## trigonal Zr<sub>2</sub>O (space group P-3m1)
r²SCAN results
crystal density: 6.83 g/cm³
energy relative to competing phases: 73 meV/atom
atomization energy per atom: 6.65 eV/atom
Fermi-level density of states: 0.28 per eV per atom

## monoclinic Sr<sub>2</sub>La<sub>2</sub>O<sub>5</sub>(110) slab (space group C2/c)
r²SCAN results
surface energy σ: 0.96 J m-2

## r-BS (space group R-3m)
HSE06 results
calculated band gap E<sub>g</sub>: 2.94 eV
measured: band gap 3.1 eV (rhombohedral layered r-BS, powder, 300 K, UV-visible absorption spectroscopy)

## Ca2AlNbO6 (space group P21/c)
HSE06 results
calculated lowest direct bandgap: 5.17 eV

## Ag4O3 (space group I41/amd)
HSE06 results
calculated lowest direct bandgap: 1.34 eV
crystal density: 7.00 g/cm³
energy relative to competing phases: 107 meV/atom

## Heusler Co<sub>2</sub>ZrSn(210) slab
r²SCAN results
work function Φ: 3.88 eV

## tetragonal Zr<sub>2</sub>GeAs<sub>3</sub>(001) slab (space group P-4m2)
r²SCAN results
work function Φ: 5.32 eV

## chalcopyrite ZnSiSb<sub>2</sub>, temperature: 300
PBEsol results
κ<sub>L</sub> in the highest-conductivity direction (BTE, PBEsol, 300 K): 17.48 W/m-K
orientation-averaged κ<sub>ph</sub> at room temperature with all elements monoisotopic, from PBEsol Boltzmann transport: 17.40 W/m-K
four-phonon scattering fraction for heat-carrying phonons at room temperature (BTE, PBEsol): 19.6 %
thermal-conductivity-weighted median phonon mean free path Λ<sub>50</sub> at room temperature (Boltzmann transport, PBEsol): 417.0 nm
lattice thermal conductivity along the a axis at room temperature from the Boltzmann transport equation with the PBEsol functional: 17.48 W/m-K
lattice thermal conductivity along the b axis at room temperature from the Boltzmann transport equation with PBEsol: 17.48 W/m-K

## CuCo2O4 (space group I41/amd), gap: own, wavelength: 248, period: 100, width: 30, height: 150
r2SCAN+U, with independent particles results
real part of the film's complex refractive index at 248 nm: 2.11
Im(ñ) of the film at 248 nm: 1.31

## orthorhombic MgZnSe<sub>2</sub> (space group Pmn2<sub>1</sub>)
r2SCAN+rVV10 results
calculated band gap E<sub>g</sub>: 2.49 eV

## tetragonal Ag<sub>2</sub>CuSbTe<sub>4</sub>(112) slab (space group I-42m), another cut of the same face
r²SCAN results
surface energy σ: 0.32 J m-2

## orthorhombic PbGa<sub>2</sub>O<sub>4</sub> (space group Ama2)
r²SCAN results
lattice contribution to the thermal conductivity at room temperature, maximized over direction (Boltzmann equation, r2SCAN functional): 1.32 W/m-K

## orthorhombic Y<sub>3</sub>GaS<sub>6</sub> (space group Cmc2<sub>1</sub>)
r2SCAN+rVV10 results
E<sub>form</sub>: -2.04 eV/atom

## tetragonal La<sub>2</sub>BiTe (space group I4<sub>1</sub>/amd)
r2SCAN+rVV10, with independent particles results
Im(ñ) of the film at 365 nm: 1.55
real part of the film's complex refractive index at 365 nm: 2.84

## Be2Ge2As3P (space group C2)
r2SCAN+rVV10 results
bulk modulus B<sub>0</sub>: 82 GPa

## monoclinic Ca<sub>2</sub>Pt<sub>2</sub>Ge(111) slab (space group C2/c)
r²SCAN results
surface energy σ: 1.03 J m-2